crystal & space group & system & method & remark & result & measured \\
\hline
Sn2PtSSe5 & - & isolated sheet & PBE0@PBE & doubtful & electron affinity 4.20 eV & - \\
fluorite-type magnesium fluoride & Fm-3m & - & DFT-PBEsol & - & volume 9.9 Å³ per atom & MgF2 (P42/mnm): volume 10.73 Å³/atom (diffraction) \\